Computed values

Formula & Symmetry & System & Method & Remark & Result & measured \\
\hline
galena (PbS) & Fm$\bar{3}$m & +0.75% uniaxial strain parallel to [001] & GLLB-SC & - & computed bandgap 1.0 eV & unstrained PbS (Fm-3m): band gap 0.41 eV (direct) \\
tetragonal Ba$_3$SnNb$_2$O$_9$ & P4/mmm & - & MACE-MPA-0 (machine-learned potential) & - & G$_{VRH}$ 74.09 GPa; polycrystalline Young's modulus (Hill) 186.8 GPa; second-order elastic constant C$_{11}$ 247.2 GPa; second-order elastic constant C$_{12}$ 71.97 GPa; second-order elastic constant C$_{13}$ 72.40 GPa; second-order elastic constant C$_{33}$ 243.5 GPa & - \\
hexagonal ordered Si$_{0.5}$Sn$_{0.5}$ & P6$_3$mc & - & GFN1-xTB (tight binding) & - & G$_{VRH}$ 22.22 GPa; polycrystalline Young's modulus (Hill) 59.65 GPa; relative energy vs. the P3m1 polymorph 66.94 meV/atom; ν (Hill average) 0.343; Vickers hardness predicted by an empirical model 3.355 GPa; longitudinal wave velocity of the polycrystalline aggregate 4.576 km s⁻¹ & - \\
monoclinic InGaAlP$_3$ & Cm & under 1 GPa & PBE & doubtful & conduction-band effective mass 0.13 m₀ & - \\
orthorhombic ZrGeO$_4$ & Pmn2$_1$ & +1.5% isotropic strain within the (100) plane & PET-OMAD-S (machine-learned potential) & - & atomic volume 11 Å^3/atom & unstrained ZrGeO4 (I41/a): volume 10.41 Å³/atom (diffraction) \\
orthorhombic Li$_2$Ca$_2$SbAs & Pmm2 & - & PBE & - & lattice parameter a 4.194 Å; b-axis lattice constant 4.448 Å; c 7.702 Å; density 3.360 g/cc; average nearest-neighbor distance 2.754 Å & - \\
WTiC2 & P-6m2 & - & r2SCAN & without LO-TO splitting & highest-frequency Γ mode without LO–TO splitting 728 cm^-1 & - \\
orthorhombic Lu$_2$Ni$_3$Si$_5$ & Ibam & - & PBE & - & near-Fermi-level density of states (DOS, window half-width ≈ 0.4 eV) 0.279 states/eV per atom & - \\
rhombohedral ordered AlP$_{0.6}$As$_{0.4}$ & R3m & - & PBEsol & - & atomic volume 21 Å^3/atom & - \\
trigonal Ga$_3$N$_2$Sb & P3m1 & - & PBE & doubtful & near-Fermi-level density of states (DOS, window half-width ≈ 0.2 eV) 0.222 states/eV per atom & - \\
rhombohedral CdSiN$_2$ & R3m & with the lattice vectors of ZnSiN$_2$ & PBE+D3 & - & computed bandgap 0.2 eV & - \\
orthorhombic ordered Sn$_{0.5}$Ge$_{0.5}$O$_2$ & Cmmm & under 7.5 GPa & rigid-ion Morse (force field) & without LO-TO splitting & highest-frequency Γ mode without LO–TO splitting 957 cm^-1 & - \\
hexagonal AlB$_2$As$_3$ & P$\bar{6}$m2 & under 1 GPa & PBE+D3(BJ) & - & atomic volume 17 Å^3/atom & - \\
hexagonal WTaS$_4$ & P$\bar{6}$m2 & - & LDA & - & near-Fermi-level density of states (DOS, window half-width ≈ 0.2 eV) 0.394 states/eV per atom & - \\
hexagonal ordered CuTe$_{0.5}$Se$_{0.5}$ & P$\bar{6}$m2 & -2% isotropic strain within the (0001) plane & MACE-MPA-0 (machine-learned potential) & doubtful: it relaxed to a cell whose proportions differ from the given one's by over 8% & strain energy per atom 3.401 meV/atom; average in-plane stress (tensile positive) -1.434 GPa & - \\
tetragonal ZrNbO$_4$ & P$\bar{4}$m2 & - & LDA & - & formation energy -3.3 eV/atom & - \\
rhombohedral Fe$_3$PtNi$_3$ & R3m & +2.4% biaxial strain in (0001), no Poisson relaxation & PBE & - & near-Fermi-level density of states (DOS, window half-width ≈ 0.2 eV) 1.049 states/eV per atom; spin polarization near the Fermi level -67.51 %; maximum local spin moment 2.846 μB; average in-plane stress (tensile positive) 8.964 GPa & - \\
cubic Mg$_4$HfSiO$_8$ & F$\bar{4}$3m & - & PBEsol & - & harmonic average of the effective mass of holes over crystal directions 2.658 m₀; G$_{VRH}$ 72.10 GPa; polycrystalline Young's modulus (Hill) 188.1 GPa; second-order elastic constant C$_{11}$ 240.7 GPa; second-order elastic constant C$_{12}$ 119.5 GPa & - \\
trigonal ordered GaAs$_{0.5}$Sb$_{0.5}$ & P3m1 & - & PBEsol & without LO-TO splitting & highest-frequency Γ mode without LO–TO splitting 249 cm^-1 & - \\
rhombohedral B$_4$C & - & - & PBEsol & - & computed bandgap 1.5 eV & band gap 2.0 eV (icosahedral) \\
NiTiF6 & Fm-3m & - & PBE+U & - & K$_0$ 79 GPa & - \\
trigonal Ga$_5$AlN$_6$ & P3m1 & - & HSE06@PBE & - & computed bandgap 3.0 eV & - \\
rock salt PbSe & Fm$\bar{3}$m & - & r2SCAN & - & melting temperature T$_m$ 1290 K & melting point 1062 °C, or 1335 K (rocksalt) \\
orthorhombic Hf$_2$CoNi$_2$Si$_4$ & Imm2 & - & SCAN & - & atomic volume 15 Å^3/atom & - \\